Within r²SCAN, In₇N₃As₃Sb (Imm2) is found to have a lattice constant a of 4.024 Å, a lattice constant b of 4.051 Å, a lattice constant c of 39.41 Å, a density of 6.164 g/cm³ and a mean distance to the nearest neighbour of 2.413 Å.
MoPd4Ag (Pmmm) was studied in r²SCAN, where its lattice constant a equals 2.765 Å, its lattice constant b equals 3.998 Å, its lattice constant c equals 8.300 Å, its density equals 11.39 g/cm³ and its mean distance to the nearest neighbour equals 2.685 Å.
C₂H₆Se₆ (P2₁/c) (-1% uniaxial strain along [010]) was studied in HSE06+D3, where its lattice constant a equals 9.391 Å, its lattice constant b equals 4.292 Å, its lattice constant c equals 15.43 Å, its density equals 2.907 g/cm³, its mean distance to the nearest neighbour equals 1.517 Å and its shortest distance from C to its first shell of neighbours equals 1.462 Å.
TaAg₈ (I4/mmm) (+1.6% biaxial strain in the (001) plane) was studied in GGA-PBEsol, where its lattice constant a equals 8.967 Å, its lattice constant c equals 3.771 Å, its density equals 11.43 g/cm³, its mean distance to the nearest neighbour equals 2.818 Å, its shortest distance from Ag to its first shell of neighbours equals 2.811 Å and its longest distance from Ag to its first shell of neighbours equals 3.014 Å.
When C5H8N4O4 (Cc) is measured, a = 16.047, b = 5.028, c = 10.388 Å (single crystal, 100 K, single-crystal X-ray diffraction, on the paper's own axes). C₅H₈N₄O₄ (Cc) (at 6 GPa) was studied in r2SCAN+D3(BJ), where its lattice constant a equals 15.69 Å, its lattice constant b equals 4.576 Å, its lattice constant c equals 9.293 Å, its density equals 1.965 g/cm³, its mean distance to the nearest neighbour equals 1.116 Å and its shortest distance from N to its first shell of neighbours equals 1.009 Å.
In the lab, S (epsilon rhombohedral (S6 rings), R-3) at ambient pressure shows a density of 2.14 g/cm³. In the lab, S (rhombohedral, R-3) at ambient pressure shows a = 10.9, c = 4.27 Å. Within HSE06+D3, rhombohedral elemental sulfur (at 4 GPa) is found to have a lattice constant a of 10.30 Å, a lattice constant c of 3.886 Å, a density of 2.683 g/cm³, a mean distance to the nearest neighbour of 2.036 Å, a shortest distance from S to its first shell of neighbours of 2.036 Å and a longest distance from S to its first shell of neighbours of 2.036 Å.
TaNb2MoS8 (P-6m2) was studied in r2SCAN+D3(BJ), where its lattice constant a equals 3.287 Å, its lattice constant c equals 24.45 Å, its density equals 5.219 g/cm³ and its mean distance to the nearest neighbour equals 2.452 Å.
Experiment gives NiSeTe (kitkaite, P-3m1) a density of 7.19 g/cm³ (calculated from cell). Within r²SCAN, NiSeTe (P213) is found to have a lattice constant a of 6.165 Å and a density of 7.521 g/cm³.
Within r2SCAN+D3(BJ), ZrSi3S8 (P-3m1) is found to have a lattice constant a of 6.781 Å, a lattice constant c of 5.831 Å, a density of 3.089 g/cm³ and a mean distance to the nearest neighbour of 2.353 Å.
Within HSE06, Al₅Sb₃Se₃ (Pmm2) (+1.6% uniaxial strain along [010]) is found to have a lattice constant a of 4.161 Å, a lattice constant b of 12.65 Å, a lattice constant c of 5.993 Å, a density of 3.879 g/cm³, a mean distance to the nearest neighbour of 2.474 Å and a shortest distance from Se to its first shell of neighbours of 2.327 Å.
Cd₂OSe (I4̄2d) (at 8 GPa) was studied in HSE06 (remark: doubtful: two programs disagree under PBEsol), where its lattice constant a equals 5.523 Å and its lattice constant c equals 10.46 Å.
Within GGA-PBEsol, GaAl₂PAs₂ (Imm2) (-1% biaxial strain in the (100) plane) is found to have a lattice constant a of 3.986 Å, a lattice constant b of 11.77 Å, a lattice constant c of 5.544 Å, a density of 3.889 g/cm³, a mean distance to the nearest neighbour of 2.385 Å and a shortest distance from As to its first shell of neighbours of 2.435 Å.
CdPb4Se5 (I4/mmm) was studied in HSE06, where its lattice constant a equals 4.333 Å, its lattice constant c equals 30.24 Å, its density equals 7.815 g/cm³, its mean distance to the nearest neighbour equals 2.878 Å, its shortest distance from Se to its first shell of neighbours equals 2.752 Å and its longest distance from Se to its first shell of neighbours equals 3.300 Å.
Mn2Co3NiAu2N (Fmm2) (-0.75% biaxial strain in the (001) plane) was studied in r²SCAN, where its lattice constant a equals 7.336 Å, its lattice constant b equals 7.722 Å, its lattice constant c equals 7.761 Å, its density equals 11.38 g/cm³, its mean distance to the nearest neighbour equals 2.123 Å and its shortest distance from Co to its first shell of neighbours equals 1.965 Å.
Experiment gives WP (Pnma) a = 5.722, b = 3.243, c = 6.211 Å (MnP-type orthorhombic, 300 K, Pnma setting, powder X-ray diffraction, on the paper's own axes) and a density of 12.3 g/cm³ (MnP-type). MnP-type WP (Pnma) was studied in r²SCAN, where its lattice constant a equals 5.739 Å, its lattice constant b equals 3.270 Å, its lattice constant c equals 6.206 Å, its density equals 12.25 g/cm³, its mean distance to the nearest neighbour equals 2.462 Å and its shortest distance from W to its first shell of neighbours equals 2.462 Å.
In the lab, unstrained InSb (cubic, F-43m) shows a density of 5.775 g/cm³ (300 K). Within r²SCAN, indium monoantimonide (InSb) (Cmcm) (+1% biaxial strain in the (010) plane) is found to have a lattice constant a of 6.138 Å, a lattice constant b of 6.130 Å, a lattice constant c of 18.60 Å, a density of 6.737 g/cm³, a mean distance to the nearest neighbour of 2.971 Å and a shortest distance from Sb to its first shell of neighbours of 2.859 Å.
Measurements on unstrained ZnSnO3 (ilmenite, R-3) find a = 5.284, c = 14.091 Å (powder X-ray diffraction). ilmenite zinc tin trioxide (+1% uniaxial strain along [0001]) was studied in r²SCAN, where its lattice constant a equals 5.298 Å, its lattice constant c equals 14.22 Å, its density equals 6.691 g/cm³, its mean distance to the nearest neighbour equals 2.038 Å, its shortest distance from Zn to its first shell of neighbours equals 2.036 Å and its longest distance from Zn to its first shell of neighbours equals 2.299 Å.
Within r²SCAN, RuIr₈ (I4/mmm) is found to have a lattice constant a of 8.156 Å, a lattice constant c of 3.844 Å, a density of 21.28 g/cm³, a mean distance to the nearest neighbour of 2.698 Å, a shortest distance from Ru to its first shell of neighbours of 2.703 Å and a longest distance from Ru to its first shell of neighbours of 2.707 Å.
Within HSE06, La₂ScInO₆ (P2₁/c) (at 9 GPa) is found to have a lattice constant a of 8.026 Å, a lattice constant b of 5.605 Å, a lattice constant c of 5.766 Å, a density of 6.832 g/cm³, a mean distance to the nearest neighbour of 2.135 Å and a shortest distance from La to its first shell of neighbours of 2.343 Å.
In the lab, unstrained ZrB2 (P6/mmm) shows a = 3.17, c = 3.53 Å and a density of 6.085 g/cm³. Within r²SCAN, AlB2-type zirconium boride (-1% uniaxial strain along [0001]) is found to have a lattice constant a of 3.173 Å, a lattice constant c of 3.517 Å, a density of 6.111 g/cm³, a mean distance to the nearest neighbour of 2.068 Å, a shortest distance from Zr to its first shell of neighbours of 2.539 Å and a longest distance from Zr to its first shell of neighbours of 2.539 Å.
Within r²SCAN, VMoNi₁₄ (Imm2) is found to have a lattice constant a of 4.978 Å, a lattice constant b of 8.064 Å, a lattice constant c of 8.621 Å, a density of 9.294 g/cm³ and a mean distance to the nearest neighbour of 2.460 Å.
As measured, AgBC4N4 (P-43m) at ambient pressure has a = 5.732 Å (single crystal, single-crystal X-ray diffraction). As measured, AgBC4N4 (cubic, P-43m) at ambient pressure has a density of 1.964 g/cm³ (X-ray density). Within HSE06, silver tetracyanoborate (AgBC₄N₄) (P4̄3m) (at 3 GPa) is found to have a lattice constant a of 5.645 Å, a density of 2.057 g/cm³, a mean distance to the nearest neighbour of 1.292 Å, a shortest distance from B to its first shell of neighbours of 1.563 Å, a longest distance from B to its first shell of neighbours of 1.563 Å and a change in volume of -7.006 %.
Within r²SCAN, Hf₄PtPd (P4/mmm) is found to have a lattice constant a of 3.283 Å, a lattice constant c of 10.66 Å, a density of 14.67 g/cm³, a mean distance to the nearest neighbour of 2.866 Å, a shortest distance from Hf to its first shell of neighbours of 2.857 Å and a longest distance from Hf to its first shell of neighbours of 3.666 Å.
Experiment gives CrNiSi (Pnma) a = 5.667, b = 3.613, c = 6.887 Å (powder, Guinier X-ray diffraction, on the paper's own axes). CrNiSi (Pnma) (spins up-up-down-down) was studied in GGA-PBEsol, where its lattice constant a equals 5.668 Å, its lattice constant b equals 3.543 Å, its lattice constant c equals 6.827 Å, its density equals 6.724 g/cm³ and its mean distance to the nearest neighbour equals 2.294 Å.
Within GGA-PBEsol, Ag₃AsS₃Te (R3m) is found to have a lattice constant a of 9.293 Å, a lattice constant c of 10.30 Å, a density of 4.025 g/cm³ and a mean distance to the nearest neighbour of 2.387 Å.
CoCu3Ni4 (P4/mmm) was studied in r²SCAN, where its lattice constant a equals 2.487 Å, its lattice constant c equals 14.05 Å, its density equals 9.257 g/cm³ and its mean distance to the nearest neighbour equals 2.470 Å.
Within r²SCAN, Mg₂Co₂Ga₃ (C2/m) (+2% biaxial strain in the (001) plane) is found to have a lattice constant a of 9.547 Å, a lattice constant b of 3.801 Å, a lattice constant c of 6.539 Å, a density of 5.767 g/cm³, a mean distance to the nearest neighbour of 2.458 Å and a shortest distance from Ga to its first shell of neighbours of 2.338 Å.
Experiment gives C8H6S2 (P21/c) a = 7.734, b = 5.729, c = 8.933 Å (single crystal, 133 K, single-crystal X-ray diffraction, on the paper's own axes). Within r2SCAN+D3(BJ), C₈H₆S₂ (P2₁/c) is found to have a lattice constant a of 8.311 Å, a lattice constant b of 5.798 Å, a lattice constant c of 8.009 Å, a density of 1.509 g/cm³, a mean distance to the nearest neighbour of 1.197 Å and a β of the conventional cell of 108.5 °.
VPt₂S₆ (P3̄m1) (at 8 GPa) was studied in rev-vdW-DF2, where its lattice constant a equals 3.456 Å, its lattice constant c equals 14.01 Å, its density equals 7.258 g/cm³, its mean distance to the nearest neighbour equals 2.368 Å, its shortest distance from Pt to its first shell of neighbours equals 2.357 Å and its longest distance from Pt to its first shell of neighbours equals 2.365 Å.
Mg₂Hg₂S₃Te (R3m) was studied in HSE06, where its lattice constant a equals 4.230 Å, its lattice constant c equals 41.55 Å, its density equals 5.211 g/cm³ and its mean distance to the nearest neighbour equals 2.545 Å.
Within r²SCAN, AuPbBi (P3m1) is found to have a lattice constant a of 4.482 Å, a lattice constant c of 5.091 Å, a density of 11.50 g/cm³, a mean distance to the nearest neighbour of 2.863 Å and a shortest distance from Au to another atom of 2.830 Å.
Within r²SCAN, Ru₂PtNiN (P4/mmm) (at 10 GPa) is found to have a lattice constant a of 3.927 Å, a lattice constant c of 3.810 Å, a density of 13.28 g/cm³, a mean distance to the nearest neighbour of 2.095 Å and a mean distance from the Ru site to its 2 nearest neighbours of 1.963 Å.